- IrGe₂ (space group No. 58): HSE06 hybrid DFT calculated band-gap energy 0.00 eV
- ZnBe₂MgSe₂S₂ (space group No. 3): DFT (PBEsol) calculated band-gap energy 2.52 eV
- RbPtO6Cl (space group P312), +1% uniaxial strain along [0001], other dimensions held: HSE06 hybrid DFT calculated band-gap energy 3.25 eV
- wurtzite InP (space group P63mc), -4.5% biaxial strain in the (10-10) plane, other dimensions held: TASK calculated band-gap energy 1.86 eV [observed: InP (P63mc): band gap = 1.42 eV (nanostructure, 300 K, photoluminescence)]
- lithium niobite (space group No. 160): M06-SX calculated band-gap energy 2.75 eV
- lanthanum zirconate (space group No. 12): DD-RSH-CAM calculated band-gap energy 7.17 eV
- MgTe (space group F-43m), -1% uniaxial strain along [001]: TASK calculated band-gap energy 4.30 eV [observed: unstrained MgTe (F-43m): band gap = 3.67 eV (2 K)]
- AuRbC₂ (space group No. 123), under uniaxial strain of -4.5% in the [001] direction: TPSS calculated band-gap energy 1.75 eV
- GaAgY (space group No. 194): HSE06 hybrid DFT calculated band-gap energy 0.00 eV
- GaSeF (space group No. 11): r²SCAN+D3(BJ) calculated band-gap energy 2.81 eV
- NaAg3ZrSe4 (space group P-43m), +2% biaxial strain in the (111) plane: HSE06 hybrid DFT calculated band-gap energy 2.13 eV
- NbWTiC3 (space group P3m1): r²SCAN+rVV10 calculated band-gap energy 0.00 eV
- Cd2SSe (space group P-4m2): DFT (PBEsol) calculated band-gap energy 0.68 eV
- ZnLa (space group No. 166): r2SCAN meta-GGA calculated band-gap energy 0.00 eV [observed: ZnLa (B2, Pm-3m): band gap = 0 eV (a metal, no gap)]
- AuVNb₂ (space group No. 123): r2SCAN meta-GGA calculated band-gap energy 0.00 eV
- titanium orthosilicate (space group No. 88): LMBJ calculated band-gap energy 3.51 eV
- AlInSc₂N₄ (space group No. 6), under uniaxial strain of +2% in the [010] direction: mBJ calculated band-gap energy 2.72 eV
- Sr3Sc2Cu2O5Se2 (space group I4/mmm): r²SCAN+D3(BJ) calculated band-gap energy 2.13 eV [observed: band gap = 2.9 eV]
- YCdRbBr₆ (space group No. 149): r²SCAN0 calculated band-gap energy 5.71 eV
- Al₄Y₅La (space group No. 123): HSE06 hybrid DFT calculated band-gap energy 0.00 eV
- In2Al2As3Bi (space group Pmm2): r2SCAN meta-GGA (remark: doubtful: the gap is so narrow that the bands may be crossed or inverted) calculated band-gap energy 0.04 eV
- In₃CuLa (space group No. 107): DFT (PBEsol) calculated band-gap energy 0.00 eV
- SnCa₃Sr₃S₈ (space group No. 166), under uniaxial strain of +3% in the [112̄0] direction: r2SCAN meta-GGA calculated band-gap energy 1.43 eV
- K2LiGaF6 (space group Fm-3m): DD-r²SCANH calculated band-gap energy 12.98 eV